Computed values

1. CSi₃Sn₆ [I4̄m2, No. 119]: DFT (r2SCAN) (remark: doubtful) density of states within about 0.2 eV of the Fermi level 0.170 states/eV per atom
2. Ce₂Cl₅N₂ [Cmmm, No. 65], at 2 GPa: hybrid DFT (HSE06) (remark: doubtful) density of states within about 0.2 eV of the Fermi level 0.564 states/eV per atom
3. N₅Nb₂Ta₂Ti [P6̄m2, No. 187]: LAK density of states within about 0.2 eV of the Fermi level 0.295 states/eV per atom
4. KNi₂Te₂ [I4/mmm, No. 139]: vdW-DF3-opt1 density of states within about 0.2 eV of the Fermi level 0.953 states/eV per atom
5. CaN₃Ru [Cmcm, No. 63], fixed CaFeN₃ cell: DFT (LDA) density of states within about 0.2 eV of the Fermi level 0.449 states/eV per atom
6. H₆InSb [Fm3̄m, No. 225]: r²SCAN+D3(BJ) density of states within about 0.2 eV of the Fermi level 0.115 states/eV per atom
7. As₂In₅N₃ [I4/mmm, No. 139], at 6 GPa: DFT (PBEsol) density of states within about 0.2 eV of the Fermi level 0.356 states/eV per atom
8. CrCu₂I₆ [R3, No. 146]: rev-vdW-DF2 density of states within about 0.2 eV of the Fermi level 0.886 states/eV per atom, spin polarisation near the Fermi level 33.84 %, largest spin moment on one atom 2.928 μB
9. GeV₇ [Pm3̄, No. 200]: MS-PBEl density of states within about 0.2 eV of the Fermi level 0.925 states/eV per atom
10. awaruite (FeNi₃), (111) in-plane biaxial strain of +4.5%, no out-of-plane cell relaxation: DFT (r2SCAN) density of states within about 0.2 eV of the Fermi level 0.596 states/eV per atom, spin polarisation near the Fermi level -57.26 %, largest spin moment on one atom 3.285 μB, energy relative to the unstrained cell 61.70 meV/atom, mean in-plane stress, positive in tension 17.89 GPa; vs observed: unstrained FeNi3 (Pm-3m): ordered moment 2.97 μB (for Fe, neutron diffraction)
11. N₂NbV [Pmm2, No. 25], under uniaxial strain of +1.5% in the [010] direction, other dimensions fixed: DFT (r2SCAN) density of states within about 0.2 eV of the Fermi level 0.110 states/eV per atom, energy relative to the unstrained cell 3.908 meV/atom, uniaxial stress, positive in tension 8.836 GPa
12. C₂FeSc [Amm2, No. 38]: HSE03 density of states within about 0.2 eV of the Fermi level 0.365 states/eV per atom, spin polarisation near the Fermi level -56.87 %, largest spin moment on one atom 2.195 μB
13. Ta2Ir5Co [Amm2]: DFT (r2SCAN) density of states within about 0.2 eV of the Fermi level 0.439 states/eV per atom
14. Hg3PdGa2Al3 [P-62m]: DFT (PBEsol) (remark: doubtful) density of states within about 0.2 eV of the Fermi level 0.407 states/eV per atom
15. BaPb₆Zn [P4/mmm, No. 123]: DFT (r2SCAN) density of states within about 0.2 eV of the Fermi level 0.401 states/eV per atom
16. Mg₂Sc₂Ti [I4/mmm, No. 139]: DFT (r2SCAN) density of states within about 0.2 eV of the Fermi level 0.711 states/eV per atom
17. MoTa₆W [I4/mmm, No. 139], (110) in-plane biaxial strain of +1%, no out-of-plane cell relaxation: DFT (r2SCAN) density of states within about 0.2 eV of the Fermi level 1.086 states/eV per atom, energy relative to the unstrained cell 5.290 meV/atom, mean in-plane stress, positive in tension 4.593 GPa
18. WC-type ruthenium monoboride: DFT (r2SCAN) density of states within about 0.2 eV of the Fermi level 0.261 states/eV per atom, mean Fermi velocity 6.999 10⁵ m/s
19. VRu4Ge3 [I4/mmm]: SCAN density of states within about 0.2 eV of the Fermi level 0.286 states/eV per atom, largest spin moment on one atom 0.932 μB
20. Pt2Pd3Ni3 [Pmmm]: vdW-DF-cx density of states within about 0.2 eV of the Fermi level 1.587 states/eV per atom, spin polarisation near the Fermi level -48.68 %, largest spin moment on one atom 0.716 μB
21. Pt [R-3m], -2% biaxial strain in the (0001) plane: DFT (PBEsol) density of states within about 0.2 eV of the Fermi level 1.596 states/eV per atom, mean Fermi velocity 4.132 10⁵ m/s, energy relative to the unstrained cell 17.25 meV/atom, mean in-plane stress, positive in tension -10.22 GPa
22. LiB [P63/mmc], on the lattice of RhB: DFT (LDA) density of states within about 0.2 eV of the Fermi level 0.544 states/eV per atom, mean Fermi velocity 5.413 10⁵ m/s
23. VGe₂ (vanadium digermanide) [P6₂22, No. 180], (0001) in-plane biaxial strain of +2%, no out-of-plane cell relaxation: DFT (r2SCAN) (remark: doubtful: the average over energy may be far from the value at the Fermi level itself, and can even change the other way) density of states within about 0.2 eV of the Fermi level 0.574 states/eV per atom
24. Co₂Fe₅Pt [R3m, No. 160], fixed Fe₅Co₂Ni cell: DFT (r2SCAN) density of states within about 0.2 eV of the Fermi level 0.564 states/eV per atom, spin polarisation near the Fermi level -55.66 %, largest spin moment on one atom 2.999 μB
25. HfLi₄Sc₅ [P4/mmm, No. 123], fixed Sc₅HfCu₄ cell: DFT (PBEsol) density of states within about 0.2 eV of the Fermi level 1.302 states/eV per atom, shear modulus (Hill average) 30.53 GPa, Young's modulus (Hill average) 80.64 GPa, elastic constant C11 104.8 GPa, elastic constant C12 57.91 GPa, elastic constant C13 63.63 GPa
26. Al₃Zn₂ [P3̄m1, No. 164], fixed Au₂Al₃ cell: DFT (PBEsol) (remark: doubtful) density of states within about 0.2 eV of the Fermi level 0.444 states/eV per atom
27. Pt5TiGe3 [Amm2], on the lattice of Pt5NiGe3: vdW-DF2 density of states within about 0.2 eV of the Fermi level 0.587 states/eV per atom
28. epsilon-niobium mononitride [P6₃/mmc, No. 194]: hybrid DFT (HSE06) density of states within about 0.2 eV of the Fermi level 0.457 states/eV per atom
29. C40 titanium disilicide, (101̄0) in-plane biaxial strain of +2%, no out-of-plane cell relaxation: r²SCAN+D3(BJ) density of states within about 0.2 eV of the Fermi level 0.377 states/eV per atom, energy relative to the unstrained cell 14.17 meV/atom, mean in-plane stress, positive in tension 7.977 GPa
30. AlTa₂W [P4/mmm, No. 123]: LDA+SOC density of states within about 0.2 eV of the Fermi level 0.571 states/eV per atom, mean Fermi velocity 3.290 10⁵ m/s
31. FeGe₂ScZr [C2/m, No. 12]: DFT (PBEsol) density of states within about 0.2 eV of the Fermi level 0.717 states/eV per atom, shear modulus (Hill average) 78.59 GPa, Young's modulus (Hill average) 198.4 GPa, Poisson's ratio (Hill average) 0.263, longitudinal speed of sound in a polycrystal 5.987 km/s, transverse speed of sound in a polycrystal 3.397 km/s
32. Al₅Mn₄Ni [P4/mmm, No. 123], +1% (100) biaxial strain: DFT (PBEsol) density of states within about 0.2 eV of the Fermi level 0.505 states/eV per atom, spin polarisation near the Fermi level -33.12 %, largest spin moment on one atom 2.263 μB, energy relative to the unstrained cell 2.013 meV/atom, mean in-plane stress, positive in tension 2.587 GPa